CdCu4S5 (space group R3m) | PET-MAD-S 1.6 (machine-learned potential) | lowest optical-branch frequency at the BZ center (negative for an imaginary mode): 31.69 1/cm
Al2NP (space group P3m1), +2% biaxial strain parallel to (0001) | PET-OMat-S (machine-learned potential) | lowest optical-branch frequency at the BZ center (negative for an imaginary mode): 143.1 1/cm
intermetallic RhAg2Cu2Al5 (space group Cm) | SevenNet-l3i5 (machine-learned potential) | lowest optical-branch frequency at the BZ center (negative for an imaginary mode): 65.95 1/cm
Zn4As2Se (space group P-6m2) | MACE-MPA-0 (machine-learned potential) | lowest optical-branch frequency at the BZ center (negative for an imaginary mode): -93.59 1/cm
PbSrSn2O6 (space group Pmm2) | DFT-PBE | lowest optical-branch frequency at the BZ center (negative for an imaginary mode): 42.51 1/cm
intermetallic Ta4RhAl11 (space group C222) | MACE-MPA-0 (machine-learned potential) | lowest optical-branch frequency at the BZ center (negative for an imaginary mode): 57.30 1/cm
TiZr2TaSe8 (titanium zirconium tantalum selenide) (space group C2/m) | GFN1-xTB (tight binding) (remark: doubtful: it relaxed to a cell whose proportions differ from the given one's by over 8%) | lowest optical-branch frequency at the BZ center (negative for an imaginary mode): -69.87 1/cm
Pb2SrTi3O9 (lead strontium titanium oxide) (space group Amm2) | SevenNet-0 (machine-learned potential) | lowest optical-branch frequency at the BZ center (negative for an imaginary mode): 44.92 1/cm
Pb4CGe3 (space group Amm2) | DFT-PBE | lowest optical-branch frequency at the BZ center (negative for an imaginary mode): 22.12 1/cm
1T-HfSe2 (space group P-3m1), -0.5% uniaxial strain along [11-20] | rev-vdW-DF2 | lowest optical-branch frequency at the BZ center (negative for an imaginary mode): 98.43 1/cm
WTiCN (space group R3m) | SevenNet-l3i5 (machine-learned potential) | lowest optical-branch frequency at the BZ center (negative for an imaginary mode): 106.0 1/cm
wurtzite magnesia, under uniaxial strain of -1.6% in the [1-100] direction | MACE-MPA-0+D3(BJ) (machine-learned potential) | lowest optical-branch frequency at the BZ center (negative for an imaginary mode): 173.2 1/cm
intermetallic Au3Zn (space group Pm-3m), using the Au3Cd cell parameters | DFT-PBEsol | lowest optical-branch frequency at the BZ center (negative for an imaginary mode): 47.62 1/cm
ordered ScIn0.5Al0.5O3 (space group R3) | MACE-MPA-0 (machine-learned potential) | lowest optical-branch frequency at the BZ center (negative for an imaginary mode): 165.3 1/cm
HfZrN2 (space group P4/mmm) | PET-OMat-S (machine-learned potential) | lowest optical-branch frequency at the BZ center (negative for an imaginary mode): 169.4 1/cm
YGaO3 (yttrium gallium oxide) (space group R32), using the YAlO3 cell parameters | DFT-PBE | lowest optical-branch frequency at the BZ center (negative for an imaginary mode): 132.5 1/cm
BiInS3 (bismuth indium sulfide) (space group R3c) | DFT-PBEsol | lowest optical-branch frequency at the BZ center (negative for an imaginary mode): 51.06 1/cm
YAlO3 (space group Pnma) | DFT-PBEsol | lowest optical-branch frequency at the BZ center (negative for an imaginary mode): 128.1 1/cm | average ε∞: 4.157 | mean long-wavelength refractive index: 2.039 [measured: electronic permittivity 3.7 (orthorhombic distorted perovskite (Pbnm), single crystal, along c, 300 K, spectroscopic ellipsometry), refractive index 1.97 (mean index)]
intermetallic TiWAl2 (space group Pmmm) | DFT-PBEsol | lowest optical-branch frequency at the BZ center (negative for an imaginary mode): 31.39 1/cm
In2BAlN4 (space group Cm) | DFT-PBE | lowest optical-branch frequency at the BZ center (negative for an imaginary mode): -422.4 1/cm
ordered Hf0.75Ti0.25S2, nanosheet | DFT-PBEsol | lowest optical-branch frequency at the BZ center (negative for an imaginary mode): -51.76 1/cm
Ba2CaCl6 (space group I4/mmm) | DFT-PBE | lowest optical-branch frequency at the BZ center (negative for an imaginary mode): -42.39 1/cm
Pd3Ir2NiSi3 (palladium iridium nickel silicide) (space group Pm) | SevenNet-l3i5 (machine-learned potential) | lowest optical-branch frequency at the BZ center (negative for an imaginary mode): 68.72 1/cm
ordered Si0.5Ge0.5 (space group R-3m), (10-10) biaxial strain, ε∥ = +3%, ε⊥ = 0 | PET-OMat-S (machine-learned potential) | lowest optical-branch frequency at the BZ center (negative for an imaginary mode): 87.15 1/cm